{"formula": "tetragonal NpSi3", "sg": "No. 123", "case": "+1.6% biaxial strain parallel to (001)", "xc": "PBEsol", "unit-cell parameter a [Å]": 4.038, "cell length c [Å]": 3.894, "volumetric mass density [g/cm³]": 8.401, "mean distance to the closest neighbouring atom [Å]": 2.805, "minimum distance from Np to its nearest neighbors [Å]": 2.805, "maximum distance from Np to its first-shell neighbors [Å]": 2.856}
{"formula": "SnZnSe2", "sg": "P3m1", "case": "at 2 GPa", "xc": "r2SCAN+D3(BJ)", "unit-cell parameter a [Å]": 3.950, "cell length c [Å]": 15.30, "volumetric mass density [g/cm³]": 5.494, "mean distance to the closest neighbouring atom [Å]": 2.529, "minimum distance from Se to its nearest neighbors [Å]": 2.342, "maximum distance from Se to its first-shell neighbors [Å]": 2.715}
{"formula": "tetragonal BaAgGa3", "sg": "No. 107", "xc": "PBEsol", "unit-cell parameter a [Å]": 4.496, "cell length c [Å]": 11.01, "volumetric mass density [g/cm³]": 6.784, "mean distance to the closest neighbouring atom [Å]": 2.799}
{"formula": "Ni3Ag", "sg": "Pmm2", "xc": "PBEsol", "unit-cell parameter a [Å]": 2.575, "b [Å]": 4.156, "cell length c [Å]": 4.499, "volumetric mass density [g/cm³]": 9.792, "mean distance to the closest neighbouring atom [Å]": 2.481}
{"formula": "triclinic C6H4F8N2O6", "sg": "No. 2", "xc": "HSE06+D3", "unit-cell parameter a [Å]": 5.022, "b [Å]": 6.321, "cell length c [Å]": 9.010, "volumetric mass density [g/cm³]": 2.086, "mean distance to the closest neighbouring atom [Å]": 1.260, "minimum distance from O to its nearest neighbors [Å]": 1.199}
{"formula": "A15 V3Sn", "sg": "No. 223", "xc": "r2SCAN", "unit-cell parameter a [Å]": 4.935, "volumetric mass density [g/cm³]": 7.502, "mean distance to the closest neighbouring atom [Å]": 2.540, "minimum distance from V to its nearest neighbors [Å]": 2.468, "maximum distance from V to its first-shell neighbors [Å]": 3.022, "expt.": "a = 4.96 Å (X-ray diffraction)"}
{"formula": "tetragonal NiCu6Zn", "sg": "No. 123", "case": "+0.75% biaxial strain parallel to (001)", "xc": "r2SCAN", "unit-cell parameter a [Å]": 5.123, "cell length c [Å]": 3.529, "volumetric mass density [g/cm³]": 9.058, "mean distance to the closest neighbouring atom [Å]": 2.518, "minimum distance from Ni to its nearest neighbors [Å]": 2.508, "maximum distance from Ni to its first-shell neighbors [Å]": 2.562}
{"formula": "cubic VReFe4", "sg": "No. 216", "xc": "r2SCAN", "unit-cell parameter a [Å]": 6.688, "volumetric mass density [g/cm³]": 10.22, "mean distance to the closest neighbouring atom [Å]": 2.498}
{"formula": "NiAs-type baria", "case": "at a pressure of 8 GPa", "xc": "HSE06", "unit-cell parameter a [Å]": 3.662, "cell length c [Å]": 6.427, "volumetric mass density [g/cm³]": 6.822, "mean distance to the closest neighbouring atom [Å]": 2.656, "minimum distance from Ba to its nearest neighbors [Å]": 2.656, "maximum distance from Ba to its first-shell neighbors [Å]": 2.656, "expt.": "BaO (Fm-3m) at ambient pressure: density 5.992 g/cm³"}
{"formula": "211 MAX phase Ti2AlC", "xc": "r2SCAN", "unit-cell parameter a [Å]": 3.055, "cell length c [Å]": 13.72, "volumetric mass density [g/cm³]": 4.037, "mean distance to the closest neighbouring atom [Å]": 2.299, "minimum distance from C to its nearest neighbors [Å]": 2.103, "maximum distance from C to its first-shell neighbors [Å]": 2.103, "expt.": "a = 3.058, c = 13.649 Å (polycrystal), density 4.1 g/cm³ (211 MAX phase)"}
{"formula": "rhombohedral Ta5CN4", "sg": "No. 166", "case": "at a pressure of 6 GPa", "xc": "r2SCAN", "unit-cell parameter a [Å]": 3.110, "cell length c [Å]": 37.89, "volumetric mass density [g/cm³]": 15.27, "mean distance to the closest neighbouring atom [Å]": 2.176, "minimum distance from Ta to its nearest neighbors [Å]": 2.155, "maximum distance from Ta to its first-shell neighbors [Å]": 2.265}
{"formula": "monoclinic Cs2UO2Cl4 (caesium uranyl chloride)", "sg": "No. 12", "case": "+1.5% biaxial strain parallel to (010)", "xc": "r2SCAN", "unit-cell parameter a [Å]": 12.19, "b [Å]": 7.627, "cell length c [Å]": 5.967, "volumetric mass density [g/cm³]": 4.135, "mean distance to the closest neighbouring atom [Å]": 2.530, "minimum distance from Cs to its nearest neighbors [Å]": 3.352, "expt.": "Cs2UO2Cl4 (C2/m): a = 11.829, b = 7.648, c = 5.781 Å (single crystal, 100 K, single-crystal X-ray diffraction, on the paper's own axes)"}
{"formula": "triclinic C4H8N10O8", "sg": "No. 2", "case": "at a pressure of 6 GPa", "xc": "r2SCAN+D3(BJ)", "unit-cell parameter a [Å]": 5.511, "b [Å]": 6.834, "cell length c [Å]": 7.394, "volumetric mass density [g/cm³]": 2.259, "mean distance to the closest neighbouring atom [Å]": 1.194, "minimum distance from O to its nearest neighbors [Å]": 1.220, "expt.": "C4H8N10O8 (P-1): a = 5.769, b = 7.321, c = 8.406 Å (single crystal, 296 K, single-crystal X-ray diffraction, on the paper's own axes)"}
{"formula": "tetragonal V4WRu", "sg": "No. 123", "xc": "r2SCAN", "unit-cell parameter a [Å]": 3.004, "cell length c [Å]": 9.083, "volumetric mass density [g/cm³]": 9.903, "mean distance to the closest neighbouring atom [Å]": 2.600}
{"formula": "tetragonal La2Rh4NiAs3", "sg": "No. 115", "xc": "PBEsol", "unit-cell parameter a [Å]": 4.189, "cell length c [Å]": 10.04, "volumetric mass density [g/cm³]": 9.165, "mean distance to the closest neighbouring atom [Å]": 2.584}
{"formula": "rhombohedral Zr4CrN5", "sg": "No. 166", "case": "[0001] axis strained uniaxially by +2.4%", "xc": "PBEsol", "unit-cell parameter a [Å]": 3.163, "cell length c [Å]": 38.83, "volumetric mass density [g/cm³]": 7.212, "mean distance to the closest neighbouring atom [Å]": 2.221, "minimum distance from N to its nearest neighbors [Å]": 2.118, "maximum distance from N to its first-shell neighbors [Å]": 2.289}
{"formula": "orthorhombic AlVO4 (aluminium orthovanadate)", "sg": "No. 63", "xc": "r2SCAN", "unit-cell parameter a [Å]": 5.498, "b [Å]": 8.069, "cell length c [Å]": 5.825, "volumetric mass density [g/cm³]": 3.648, "mean distance to the closest neighbouring atom [Å]": 1.739}
{"formula": "rhombohedral Ti2Zn3Rh3", "sg": "No. 166", "xc": "r2SCAN", "unit-cell parameter a [Å]": 5.529, "cell length c [Å]": 12.83, "volumetric mass density [g/cm³]": 8.808, "mean distance to the closest neighbouring atom [Å]": 2.668}
{"formula": "tetragonal Mg5Zr3", "sg": "No. 139", "case": "-4.5% biaxial strain parallel to (001)", "xc": "r2SCAN", "unit-cell parameter a [Å]": 4.148, "cell length c [Å]": 19.68, "volumetric mass density [g/cm³]": 3.877, "mean distance to the closest neighbouring atom [Å]": 2.942, "minimum distance from Zr to its nearest neighbors [Å]": 2.933, "maximum distance from Zr to its first-shell neighbors [Å]": 3.448}
{"formula": "trigonal TiO2 (titanium(IV) oxide)", "sg": "No. 152", "xc": "PBEsol", "unit-cell parameter a [Å]": 5.699, "cell length c [Å]": 6.260, "volumetric mass density [g/cm³]": 2.260, "mean distance to the closest neighbouring atom [Å]": 1.804, "expt.": "TiO2 (rutile, P42/mnm): density 4.24 g/cm³ (specific gravity)"}
{"formula": "trigonal RuNi2Al3", "sg": "No. 164", "xc": "r2SCAN", "unit-cell parameter a [Å]": 4.106, "cell length c [Å]": 5.052, "volumetric mass density [g/cm³]": 6.740, "mean distance to the closest neighbouring atom [Å]": 2.504}
{"formula": "PtCu3", "sg": "Pmm2", "xc": "PBEsol", "unit-cell parameter a [Å]": 2.736, "b [Å]": 4.213, "cell length c [Å]": 4.352, "volumetric mass density [g/cm³]": 12.77, "mean distance to the closest neighbouring atom [Å]": 2.559, "minimum distance from Cu to its nearest neighbors [Å]": 2.550}
{"formula": "tetragonal SrLa2Te2F4", "sg": "No. 139", "case": "[001] axis strained uniaxially by +1%", "xc": "HSE06", "unit-cell parameter a [Å]": 4.221, "cell length c [Å]": 21.44, "volumetric mass density [g/cm³]": 6.056, "mean distance to the closest neighbouring atom [Å]": 2.718, "minimum distance from La to its nearest neighbors [Å]": 2.643, "maximum distance from La to its first-shell neighbors [Å]": 2.643}
{"formula": "monoclinic ordered Mg0.8Zn0.2Se0.2Te0.8", "sg": "No. 8", "case": "+2.25% biaxial strain parallel to (001)", "xc": "HSE06", "unit-cell parameter a [Å]": 15.09, "b [Å]": 4.550, "cell length c [Å]": 10.86, "volumetric mass density [g/cm³]": 3.922, "mean distance to the closest neighbouring atom [Å]": 2.688, "minimum distance from Zn to its nearest neighbors [Å]": 2.507}